Computed values

* CeReIn5 (P4/mmm): DFT-LDA volume 22.6 Å³/atom
* IrPt2PdSi4 (Pm), +1% biaxial strain in the (010) plane: PET-OMAD-S (machine-learned potential) volume 14.7 Å³/atom
* VWRh10 (Imm2): r²SCAN density of states within about 0.4 eV of the Fermi level 1.028 states/eV per atom
* Ni3Pt4Cu (P4/mmm), at 10 GPa: MS0 density of states within about 0.2 eV of the Fermi level 0.670 states/eV per atom, spin polarisation near the Fermi level -43.25 %, largest spin moment on one atom 1.079 μB
* C4H10Cl2N10Zn (C2/c), +2.4% biaxial strain in the (001) plane: HSE06+D3 longest distance from Cl to its first shell of neighbours 2.687 Å, strain normal to the (001) plane -1.361 %
* Ga2TeSe (P3m1): GW (G₀W₀@HSE06) calculated band gap 1.66 eV; vs experimental value: GaTe0.5Se0.5 (alloy, monoclinic, C2/m): band gap = 1.8 eV (nanostructure, photoluminescence)
* vacancy-ordered double perovskite Rb2SeBr6 (Fm-3m), at 2 GPa: TASK hole mass (harmonic mean over directions) 1.598 m_e
* Sc3Ga2Al3P8 (Cmm2), -1.6% biaxial strain in the (001) plane: HSE calculated smallest direct gap 1.602 eV
* V2Al (I4/mmm), on the lattice of Nb2Al: r²SCAN bulk modulus 54 GPa
* NaLi3Au4Br8 (R-3m), -1.2% biaxial strain in the (0001) plane: HSE volume 28.8 Å³/atom
* C10H2CuF12O4 (P-1), at 1 GPa: rVV10 (remark: without LO-TO splitting) highest zone-center phonon frequency 3204 cm-1
* Cs3Na2Cl3IBr (I-4m2): r2SCAN+D4 (remark: doubtful: it includes the strain energy of another functional's geometry) formation energy -2.00 eV/atom